Ir1 Ta1 Ti2 (#123), (110) surface plane, 6.5 Å film by hybrid DFT (HSE06) => theoretical band gap 0.0 eV
Cd5SeTe4 (Imm2), (100) surface, 9.1 Å film by HISS => theoretical band gap 2.5 eV [experiment: bulk Cd5SeTe4 (alloy, F-43m): band gap = 1.43 eV (photoluminescence)]
Fe2 Mn1 Ni3 (#38) by DFT (LDA) => theoretical band gap 0.0 eV
ordered GaSb0.25P0.75 (#186) by B3LYP => theoretical band gap 1.7 eV
Cd1 Sb2 Si1, (110)-oriented film, about 9 Å thick (on the ordered crystal's own axes), with P for the outermost Sb by hybrid DFT (HSE06) => theoretical band gap 1.0 eV
Al1 Co3 (#225), (110) surface plane, 7.9 Å film by hybrid DFT (HSE06) => theoretical band gap 0.0 eV
Cd3 Mg2 Se5 Te1 Zn1 (#8) by AM05 => theoretical band gap 1.1 eV
Al2 Ti3 Zn1 (#123) by DFT-PBEsol => theoretical band gap 0.0 eV
F6 K1 Rh1 (#148), (11-20) surface plane, 7.5 Å film by hybrid DFT (HSE06) => theoretical band gap 2.1 eV
Au2 I4 K1 Tl1 (#23) by evGW@r²SCAN (remark: doubtful: the step to a band edge, which was taken from another method's bands, may not hold here) => theoretical band gap 4.3 eV
PtPd3As (C2/m) by DFT-PBEsol => theoretical band gap 0.0 eV
Mg1 Pb2 Se3 (#164), (10-10) surface plane, 10.8 Å film by hybrid DFT (HSE06) => theoretical band gap 1.2 eV